{"formula": "SnPbSi6", "sg": "R3m, no. 160", "xc": "PET-OMat-S (machine-learned potential)", "lowest optical phonon at the zone centre (negative if imaginary) [cm⁻¹]": 58.88}
{"formula": "ZrSiO4", "sg": "F-43m", "xc": "PBE", "remark": "without LO-TO splitting", "highest zone-center phonon frequency [cm-1]": 1034, "experiment": "ZrSiO4 (zircon, tetragonal, I41/amd): highest zone-centre phonon 1008 cm⁻¹ (Raman spectroscopy)"}
{"formula": "B2NP", "sg": "P3m1, no. 156", "case": "+2% (11-20) biaxial strain", "xc": "PBE", "volume [Å³/atom]": 9.1}
{"formula": "YTaO4", "sg": "P21/c", "xc": "r2SCAN", "hole mass (harmonic mean over directions) [m_e]": 3.210}
{"formula": "CaSc2Si2O8", "sg": "P-3c1, no. 165", "case": "-0.8% (0001) biaxial strain", "xc": "HSE06", "calculated smallest direct gap [eV]": 6.369}
{"formula": "zinc metastannate (ZnSnO3)", "sg": "R3m, no. 160", "xc": "rev-vdW-DF2", "volume [Å³/atom]": 12.1}
{"formula": "Cu4GaAsO8", "sg": "I-4m2, no. 119", "xc": "HSEsol", "largest spin moment on one atom [μB]": 0.728}
{"formula": "Li2HOCl", "sg": "Pnma, no. 62", "xc": "SevenNet-l3i5 (machine-learned potential)", "volume [Å³/atom]": 15.3}
{"formula": "MgZn2O3", "sg": "Cm, no. 8", "case": "+2% biaxial strain parallel to (010), zero out-of-plane strain", "xc": "rigid-ion Morse (force field)", "energy relative to the unstrained cell [meV/atom]": 8.211, "mean in-plane stress, positive in tension [GPa]": 5.362}
{"formula": "SnHfS2Te2", "sg": "Pm", "xc": "LDA", "calculated band gap [eV]": 0.00}
{"formula": "Pt3Fe2Ni5", "sg": "P4/mmm, no. 123", "case": "using the Mn3Fe2Ni5 cell parameters", "xc": "WC", "density of states within about 0.2 eV of the Fermi level [states/eV per atom]": 1.110, "spin polarisation near the Fermi level [%]": -27.05, "largest spin moment on one atom [μB]": 2.784}
{"formula": "B2 CoFe", "sg": "Pm-3m, no. 221", "xc": "PBEsol", "volume [Å³/atom]": 11.0, "experiment": "volume 11.66 Å³/atom (diffraction)"}
{"formula": "alpha-germanium telluride", "case": "pressurized to 2 GPa", "xc": "SevenNet-l3i5 (machine-learned potential)", "volume [Å³/atom]": 26.6, "experiment": "GeTe (Fm-3m) at ambient pressure: volume 27.16 Å³/atom (diffraction)"}
{"formula": "HfNb2TiO8", "sg": "Cmm2", "case": "-1.5% uniaxial strain along [001]", "xc": "PBEsol", "longest distance from Hf to its first shell of neighbours [Å]": 2.081, "mean transverse strain [%]": 0.487}
{"formula": "NbMoN2", "sg": "Pmm2, no. 25", "case": "-3.6% (001) biaxial strain", "xc": "PBE", "density of states within about 0.2 eV of the Fermi level [states/eV per atom]": 0.378, "energy relative to the unstrained cell [meV/atom]": 69.28, "mean in-plane stress, positive in tension [GPa]": -30.78}
{"formula": "ScBN2", "sg": "Pmm2, no. 25", "xc": "optB88-vdW", "remark": "doubtful", "mean electron effective mass [m_e]": 3.97}
{"formula": "TiSn2S6", "sg": "P-3m1, no. 164", "case": "pressurized to 3 GPa", "xc": "LDA (VWN)", "remark": "doubtful: the gap is so narrow that the bands may be crossed or inverted", "calculated smallest direct gap [eV]": 0.344}
{"formula": "Ba2TiSnO6", "sg": "P4/mmm", "case": "+1.6% biaxial strain in the (100) plane", "xc": "PBEsol", "energy relative to the unstrained cell [meV/atom]": 6.337, "mean in-plane stress, positive in tension [GPa]": 4.827}
{"formula": "Ge3Si13", "sg": "Cm", "case": "+0.8% biaxial strain in the (001) plane", "xc": "PET-OMAD-S (machine-learned potential)", "volume [Å³/atom]": 20.7}
{"formula": "HfTiN2", "sg": "P-6m2, no. 187", "case": "using the HfZrN2 cell parameters", "xc": "PBEsol", "remark": "doubtful", "mean Fermi velocity [10⁵ m/s]": 3.710}
{"formula": "Mo4S5Se3", "sg": "P3m1, no. 156", "case": "+1.2% (0001) biaxial strain", "xc": "PBE+D3(BJ)", "strain normal to the (0001) plane [%]": -0.428}
{"formula": "LaCo2As2", "sg": "I4/mmm", "case": "on the lattice of LaPd2As2", "xc": "PBE", "mean distance to the nearest neighbour [Å]": 2.629, "mean distance from the Co site to its 4 nearest neighbours [Å]": 2.433}
{"formula": "cesium sodium lanthanum chloride (Cs2NaLaCl6)", "sg": "P4/mmm, no. 123", "xc": "r2SCAN", "formation energy [eV/atom]": -2.42, "experiment": "Cs2NaLaCl6 (ideal cryolite (elpasolite), cubic, Fm-3m): formation enthalpy -2391 kJ/mol, or -2.478 eV/atom (single crystal, 298 K, solution calorimetry with thermochemical cycle)"}
{"formula": "alpha-gallium nitride", "case": "pressurized to 12 GPa", "xc": "GW (G0W0@PBE)", "calculated smallest direct gap [eV]": 3.393, "experiment": "GaN (P63mc) at ambient pressure: band gap 3.4 eV (bulk)"}
{"formula": "titanium orthosilicate (TiSiO4)", "sg": "Cmmm, no. 65", "xc": "PBEsol", "shear modulus (Hill average) [GPa]": 149.7, "Young's modulus (Hill average) [GPa]": 375.9}
{"formula": "CdTaO3", "sg": "Pm-3m, no. 221", "xc": "PBEsol", "formation energy [eV/atom]": -2.00}
{"formula": "Al2AsSb", "sg": "R3m, no. 160", "xc": "LDA", "hole mass (harmonic mean over directions) [m_e]": 0.204, "shear modulus (Hill average) [GPa]": 35.00, "Young's modulus (Hill average) [GPa]": 88.77, "elastic constant C11 [GPa]": 116.0, "elastic constant C12 [GPa]": 39.63}
{"formula": "InAl3As4", "sg": "Pm, no. 6", "xc": "r2SCAN", "volume [Å³/atom]": 24.1}
{"formula": "In5PAs4", "sg": "Cm", "xc": "r2SCAN+D4", "remark": "doubtful: the gap is so narrow that the bands may be inverted", "mean electron effective mass [m_e]": 0.02}
{"formula": "TiV2Ir5", "sg": "Ibam, no. 72", "xc": "PBE", "volume [Å³/atom]": 14.4}
{"formula": "NaSr2SiI", "sg": "P4mm, no. 99", "case": "-2% [001] uniaxial strain", "xc": "PBEsol", "mean transverse strain [%]": 0.066}
{"formula": "NiAs-type BaO", "sg": "P63/mmc", "case": "+1% biaxial strain in the (0001) plane, other dimensions held", "xc": "r2SCAN", "remark": "without LO-TO splitting", "highest zone-center phonon frequency [cm-1]": 423, "experiment": "unstrained BaO (Fm-3m): highest zone-centre phonon 146 cm⁻¹ (infrared TO mode)"}